First-principles data

GGA-PBEsol gives IrLaRb₃O₆ (R3̄c) a modulus of rigidity of 25 GPa and an E of 63 GPa. GGA-PBEsol predicts that Fe4GaSb (P-62m) has a heat of formation of 0.1 eV/atom. r2SCAN+U predicts that cerium gallate (Pnma) has a V/N of 12 Å³ per atom. r²SCAN predicts that Sc₃YRb₄S₈ (R3̄m) has a heat of formation of -2.0 eV/atom. revTPSS gives CoFeSi₂ (P2₁) a density of 6.68 g/cm³ and a total DOS at the Fermi energy of 0.09 per eV per atom. r²SCAN gives GaCu₃ (I4/mmm) a heat of formation of -0.1 eV/atom. G0W0 with spin-orbit coupling gives monocalcium gallate (P2₁/c) a theoretical E_g of 5.5 eV. r²SCAN predicts that SnCaF₆ (P4₂/m) has an average electron effective mass of 0.73 m0. HSE predicts that ZrGeO₃ (R3̄) has a theoretical smallest direct band-gap energy E_g,dir of 3.70 eV. GGA-PBEsol predicts that VTa₃C₄ (Pm3̄m) has a V/N of 10 Å³ per atom. GGA-PBEsol gives In₂TaTi₂C₂ (R3̄m) a V/N of 15 Å³ per atom. r2SCANh gives Hf₂₂UMgO₂₄N₁₆ (Pm) a V/N of 14 Å³ per atom. r²SCAN predicts that TaHf₃C₄ (Pm3̄m) has an incompressibility of 269 GPa. r2SCAN+rVV10 gives Bi₃La₂Ba₃ (P6₃/mcm) a magnetic moment per atom of 0.0 μ_B/atom. r²SCAN predicts that Mn₂LiAs (P4̄m2) has a theoretical E_g of 0.0 eV. r2SCAN+rVV10 predicts that K5SbH3I (Pmc21) has a heat of formation of -0.6 eV/atom. r²SCAN gives the (001) surface plane of Bi₄Mo₁₄Cs (P4/mmm) a γ_surf of 0.2 J/m^2. r²SCAN gives Si₃₉BC₃₉As (Cm) a V/N of 10 Å³ per atom. r²SCAN gives kesterite copper zinc tin sulphide a modulus of rigidity of 32 GPa and an E of 85 GPa. r²SCAN predicts that Fe2AlB2 (Pbam) has a max. atomic moment of 1.59 μB, a saturation magnetization of 0.78 T, an absolute spin polarisation at the Fermi level of 85 % and an energy by which FM order is favored over the best competing order of 52 meV per magnetic atom. Measurements on Fe2AlB2 (Cmmm) find a saturation moment per atom of 0.48 μB (2 K, saturation magnetisation). Measurements on Fe2AlB2 (orthorhombic Fe2AlB2 type, Cmmm) find an ordered moment of 1 μB (powder, for Fe, magnetometry). r2SCAN+rVV10 gives ZnCd₂Se₃ (Imm2) a density of 5.56 g/cm³, an energy relative to competing phases of 8 meV/atom and an atomisation energy per atom of 2.83 eV/atom. the study of a defect (r2SCAN, against HSE06's band edges) gives K replacing Ba in MgBa₂H₂S₂ (I4/mmm) an impurity formation energy for a Fermi level at the center of the band gap of 1.50 eV. r2SCAN+rVV10 gives the (201) surface plane of SnSrSe₂ (C2/m) a γ_surf of 0.5 J/m^2. r²SCAN predicts that Sn₃Ag₅PtLi₃ (P3m1) has a magnetic moment per atom of 0.0 μ_B/atom.